First-principles data

tetragonal CsRbSn2Br6 (P4/mmm), 1 + 1 superlattice
functional: PBE
effective mass of electrons: 0.13 m₀

rhombohedral HfTaCN (R3m)
functional: PBE
formation energy from the elements: -1.14 eV per atom

BiSbSe3, 2D sheet, two layers, turned 180°, Se over Se
functional: r2SCAN+rVV10
remark: doubtful
valence band maximum below the vacuum level: 5.60 eV

Zr2TaTiSi4 (Pm), 2 + 2 superlattice
functional: PBE
average distance d_avg from Ti to the 7 nearest atoms: 2.655 Å
average distance d_avg from Ta to the 7 nearest atoms: 2.685 Å

BeSiCS, 2D sheet
functional: PBE+D3(BJ)
remark: doubtful
valence band maximum below the vacuum level: 4.87 eV

monoclinic PtAs2 (C2/c)
functional: PBE
remark: doubtful: the k-points may have missed a band edge, or a crossing of bands
effective mass of electrons: 0.28 m₀

SnSb2Se2Te2, 2D sheet, two layers, parallel, Te over Te
functional: HSE06@PBE
remark: doubtful: the step to a band edge, which was taken from another method's bands, may not hold here
valence band maximum below the vacuum level: 4.87 eV

Ga3P2As (Cm)
functional: GFN1-xTB (tight binding)
volume: 22.9 Å3/atom

trigonal ordered Mg0.5Hg0.5O (P3m1)
functional: SevenNet-l3i5 (machine-learned potential)
volume: 15.3 Å3/atom

rhombohedral HgHfO3 (R-3c)
functional: MACE-MPA-0 (machine-learned potential)
volume: 13.4 Å3/atom

FePdPt2 (P4/mmm)
functional: EAM (force field)
Hill shear modulus: 73.90 GPa
Hill Young's modulus EH: 202.5 GPa
elastic stiffness constant C11: 319.7 GPa
elastic stiffness constant C12: 226.3 GPa
elastic stiffness constant C13: 230.0 GPa
elastic stiffness constant C33: 331.0 GPa

Ga2SeS, sheet, two layers, turned 180°, S over a hollow
functional: PBE+D3(BJ)
interlayer binding energy Eb of the two sheets: 0.287 J m⁻²

rhombohedral Hf2ZrSnH8 (R-3m), 1 + 1 superlattice
functional: PET-MAD-S 1.6 (machine-learned potential)
volume: 10.1 Å3/atom

MoSeTe, sheet, two layers, parallel, Te over Se
functional: HSE06@PBE
calculated minimum direct band gap: 1.415 eV

orthorhombic ordered Mo0.5W0.5Si2 (Pmmn), 2 + 2 superlattice
functional: PBE
formation energy from the elements: -0.42 eV per atom

WSTe, 2D sheet, two layers, turned 180°, S over Te
functional: LDA
remark: doubtful
valence band maximum below the vacuum level: 3.37 eV

orthorhombic Ir2Pd3 (Immm)
functional: PBEsol
volume: 14.3 Å3/atom

CdBr2, 2D sheet, two layers, turned 180°, Br over a deeper Br
functional: PBE+D3
EA: 4.16 eV

TaS2, 2D sheet, two layers, parallel, S over a hollow
functional: r2SCAN
N(E) within ~0.2 eV of EF: 0.716 states/eV per atom

orthorhombic CsSnIClBr (Pmmm), 1 + 1 superlattice
functional: PET-OMat-S (machine-learned potential)
Hill shear modulus: 8.74 GPa
Hill Young's modulus EH: 22.72 GPa
maximum phonon frequency at Γ (simulation cell): 63.48 cm⁻¹
Hill-averaged Poisson ratio: 0.300
aggregate compressional wave velocity VP: 2.804 km s⁻¹
polycrystalline shear wave velocity: 1.498 km s⁻¹

orthorhombic MnPtTe2 (Pmma)
functional: PBEsol
N(E) within ~0.4 eV of EF: 0.721 states/eV per atom
DOS spin polarization near EF: -18.73 %
largest atomic spin magnetic moment: 3.134 μB

CdCl2, 2D sheet, two layers, turned 180°, Cl over Cl
functional: PBEsol+D3
valence band maximum below the vacuum level: 8.04 eV

hexagonal NiS
functional: PBE
volume: 13.4 Å3/atom
measured: volume = 13.60 Å³/atom (diffraction)

orthorhombic BaSrTi2O6 (Pmma), 2 + 2 superlattice
functional: PBE
calculated band gap Eg: 1.82 eV
measured: Ba0.5Sr0.5TiO3 (alloy, Pm-3m): optical gap = 3.05 eV (film, spin-coated at 5500 rpm on Si, annealed at 850 C, Tauc plot from reflectance)

ordered AlTe0.5Se0.5, 2D sheet, two layers, turned 180°, Se over Te
functional: LDA
calculated band gap Eg: 1.40 eV

tetragonal LaPt2AlSi (P4/nmm)
functional: PBE
volume: 19.2 Å3/atom

Cd2Hg2Zn2Se3S3 (Pm), 1 + 1 superlattice
functional: PBE
volume: 26.3 Å3/atom

tetragonal NaAgCl2 (P4/nmm), 4 + 4 superlattice
functional: PBE
remark: doubtful: it includes the strain energy of another functional's geometry
formation energy from the elements: -1.32 eV per atom

CdI2, 2D sheet, two layers, turned 180°, I over I
functional: PBE
EA: 3.93 eV

orthorhombic Hf4Pt2AlGa (Pmmm), 1 + 1 superlattice
functional: LAK
N(E) within ~0.4 eV of EF: 0.712 states/eV per atom

WSe2, 2D sheet, two layers, turned 180°, Se over Se
functional: HSE06@PBE
remark: doubtful: the step to a band edge, which was taken from another method's bands, may not hold here
EA: 3.28 eV

NbS2, sheet, two layers, turned 180°, S over S
functional: PBE+D3(BJ)
work function Φ: 6.07 eV